{"formula": "orthorhombic Ge2SSe", "sg": "Pmc2_1", "case": "nanosheet, thickness of 3 layers", "xc": "HSE06@PBE", "theoretical smallest direct gap [eV]": 1.496, "lab value": "bulk Ge2SSe (alloy, Pnma): smallest direct gap = 1.38 eV (polarised absorption and photoreflectance)"}
{"formula": "Li2AgSb", "sg": "Cmcm", "xc": "HSE06@PBE", "theoretical smallest direct gap [eV]": 0.577}
{"formula": "trigonal AlBN2(11-20) slab", "sg": "P3m1", "case": "d_slab = 5.7 Å", "xc": "HSE", "theoretical smallest direct gap [eV]": 3.501}
{"formula": "beta-SnF2", "sg": "P212121", "xc": "GLLB-SC", "theoretical smallest direct gap [eV]": 5.660}